First-principles data

Q: What does SevenNet-0 (machine-learned potential) give for La326 [I4/mmm, tetragonal] (-2.4% isotropic strain within the (001) plane)?
A: The volume is 13.7 Å³/atom.
As measured, unstrained La3Ni2O6 (I4/mmm) has a volume of 13.83 Å³/atom (298 K, diffraction).

Task: estimate the MACE-MPA-0 (machine-learned potential) result for NbWRuNi5 [Pmm2].
Answer: volume 12.7 Å³/atom

Q: What does r²SCAN give for La₂Ir₄GaSi₃ [P4̄m2, tetragonal]?
A: The volume is 17.8 Å³/atom.

Q: What does HSE give for ordered Cd₀.₇₅Hg₀.₂₅Se₀.₂₅S₀.₇₅ [Imm2, orthorhombic]?
A: The volume is 26.5 Å³/atom.

Q: What does r²SCAN give for RuGaCl6 [R-3]?
A: The volume is 20.8 Å³/atom.

Q: What does GGA-PBEsol give for BaSrLa2N2O2 [R3m] (R3m order with 10% unlike pairs)?
A: The volume is 19.0 Å³/atom.

Task: estimate the r²SCAN result for Bi8Te3 [R-3m].
Answer: volume 36.2 Å³/atom

Task: estimate the r²SCAN result for RhNiPt₂Al₄ [Imm2, orthorhombic].
Answer: volume 13.5 Å³/atom

Q: What does GGA-PBEsol give for Ba₄N₂HCl [R3̄m, rhombohedral]?
A: The volume is 24.8 Å³/atom.

Q: What does BEEF-vdW give for Mo2In2C [P63/mmc]?
A: The volume is 17.1 Å³/atom.

Q: What does GAM give for NiCo₂Ge₂ [P4/mbm, tetragonal]?
A: The volume is 12.0 Å³/atom.

Q: What does PET-OMat-S (machine-learned potential) give for TiWCo₉Cu [R3m, rhombohedral] (under uniaxial strain of +1.5% in the [11̄00] direction)?
A: The volume is 11.6 Å³/atom.

Task: estimate the HSE result for Y2SnTe4 [Cm] (at 0.5 GPa).
Answer: volume 34.5 Å³/atom

Task: estimate the r²SCAN result for Pb2HgSnTe4 [P2/m].
Answer: volume 32.5 Å³/atom

Task: estimate the r2SCAN+D3(BJ) result for C₂₆H₁₇F₂NO₄ [P1̄, triclinic] (at 2 gigapascals).
Answer: volume 8.7 Å³/atom
Experiment gives C26H17F2NO4 (P-1) at ambient pressure a volume of 10.11 Å³/atom (173 K, diffraction).

Task: estimate the r²SCAN result for NiBiNO [P4/nmm, tetragonal] (at 3 gigapascals).
Answer: volume 13.1 Å³/atom

Q: What does HSE give for InBiTa₂O₈ [I4̄, tetragonal]?
A: The volume is 12.4 Å³/atom.

Q: What does EAM (force field) give for MoAl5 [P6322]?
A: The volume is 17.0 Å³/atom.
Experiment gives it a volume of 15.43 Å³/atom (diffraction).

Q: What does PET-OMat-S (machine-learned potential) give for chromium phosphide [Cmcm, orthorhombic]?
A: The volume is 11.9 Å³/atom.
As measured, CrP (Pnma) has a volume of 12.47 Å³/atom (diffraction).

Q: What does SOGGA give for La3In3Se2S4 [P1]?
A: The volume is 27.2 Å³/atom.

Q: What does GGA-PBEsol give for V4GaPb [P4/mmm]?
A: The volume is 14.9 Å³/atom.

Q: What does r²SCAN give for LiAlSnSe₄ [I4̄, tetragonal]?
A: The volume is 26.7 Å³/atom.

Q: What does MACE-MPA-0+D3(BJ) (machine-learned potential) give for Sr₂TeSeV₄O₁₆ [C2/m, monoclinic] (under uniaxial strain of +0.5% in the [100] direction)?
A: The volume is 15.4 Å³/atom.

Task: estimate the GGA-PBEsol result for Mg₂Sc₃AlO₈ [R3̄m, rhombohedral].
Answer: volume 11.3 Å³/atom

Q: What does r²SCAN give for Sr₄Ti₃O₁₀ [I4/mmm, tetragonal] (at 6 gigapascals)?
A: The volume is 12.3 Å³/atom.

Q: What does PET-OMat-S (machine-learned potential) give for TaCo₄Ge₆ [I4̄2m, tetragonal]?
A: The volume is 14.8 Å³/atom.

Task: estimate the GGA-PBEsol result for niobium monoxide [P4/nmm, tetragonal].
Answer: volume 11.4 Å³/atom
In experiments on NbO (Pm-3m), the volume is 12.44 Å³/atom (diffraction).

Q: What does GGA-PBEsol give for ReFe₅Ni [R3m, rhombohedral]?
A: The volume is 11.3 Å³/atom.

Task: estimate the GGA-PBEsol result for Cu₉In₂Ge [P4/mmm, tetragonal].
Answer: volume 13.1 Å³/atom

Q: What does r2SCAN+SOC give for Li₂Y₂SiS₆ [Cc, monoclinic]?
A: The volume is 22.1 Å³/atom.

Q: What does r²SCAN give for MnInAsSe [R3m] (remark: not the ground state)?
A: The volume is 27.2 Å³/atom.

Task: estimate the r²SCAN result for InCoSb [F4̄3m, cubic].
Answer: volume 19.4 Å³/atom